PET-MAD-S 1.6 (machine-learned potential) predicts that B₂Al₂P₃Sb (R3m, no. 160) (remark: without LO-TO splitting) has a highest-frequency Γ mode without LO–TO splitting of 739 cm-1.
DFT (PBEsol) gives Ti₂HfGeO₈ (P2/m, no. 10) (remark: without LO-TO splitting) a highest-frequency Γ mode without LO–TO splitting of 805 cm-1.
r2SCAN meta-GGA predicts that Ir₂Y₂Mg (Immm, no. 71) (external pressure of 1.5 GPa) (remark: without LO-TO splitting) has a highest-frequency Γ mode without LO–TO splitting of 331 cm-1.
r2SCAN meta-GGA gives SnAg₂MgSe₄ (I-4, no. 82) (remark: without LO-TO splitting) a highest-frequency Γ mode without LO–TO splitting of 277 cm-1.
HSE06 hybrid DFT gives TaCrN (P4/nmm) (on the lattice of ZrCrN) (remark: without LO-TO splitting) a highest-frequency Γ mode without LO–TO splitting of 557 cm-1.
r2SCAN meta-GGA gives Sc₃Sb₂S (Immm, no. 71) (remark: without LO-TO splitting) a highest-frequency Γ mode without LO–TO splitting of 269 cm-1.
DFT (PBEsol) predicts that Fe6SnGe (P4/mmm) (remark: without LO-TO splitting) has a highest-frequency Γ mode without LO–TO splitting of 277 cm-1.
DFT (PBEsol) gives ZrGeO4 (I41/a) (+0.75% biaxial strain in the (001) plane) (remark: without LO-TO splitting) a highest-frequency Γ mode without LO–TO splitting of 754 cm-1. Experimentally, unstrained ZrGeO4 (I41/a) has a highest zone-centre phonon of 802 cm⁻¹ (powder, Raman spectroscopy).
r2SCAN meta-GGA predicts that Hg4Zn2S3Se3 (P3m1) (remark: without LO-TO splitting) has a highest-frequency Γ mode without LO–TO splitting of 315 cm-1.
DFT (PBEsol) predicts that Nb₃W₄ (I4/mmm, no. 139) (remark: without LO-TO splitting) has a highest-frequency Γ mode without LO–TO splitting of 264 cm-1.
SevenNet-l3i5 (machine-learned potential) gives CuYCaS₃ (C2/m, no. 12) (remark: without LO-TO splitting) a highest-frequency Γ mode without LO–TO splitting of 305 cm-1.
MACE-MPA-0 (machine-learned potential) gives Ca2Al2Se5 (Ima2) (remark: without LO-TO splitting) a highest-frequency Γ mode without LO–TO splitting of 353 cm-1.
rVV10 predicts that N (P42/mnm) (at 3 GPa) (remark: without LO-TO splitting) has a highest-frequency Γ mode without LO–TO splitting of 2324 cm-1. In the lab, N2 (Pa-3) at ambient pressure shows a highest zone-centre phonon of 2328 cm⁻¹ (Raman).
MACE-MPA-0 (machine-learned potential) gives HfCr2N (P4/nmm) (on the lattice of HfV2N) (remark: without LO-TO splitting) a highest-frequency Γ mode without LO–TO splitting of 507 cm-1.
r2SCAN+D3(BJ) gives Ge₃SeS₅ (P3m1, no. 156) (with the lattice vectors of Pt₃SeS₅) (remark: without LO-TO splitting) a highest-frequency Γ mode without LO–TO splitting of 372 cm-1.
DFT (PBEsol) gives Al₄Ir₅RuMo₂ (I4/mmm, no. 139) (+0.8% uniaxial deformation along [100]) (remark: without LO-TO splitting) a highest-frequency Γ mode without LO–TO splitting of 386 cm-1.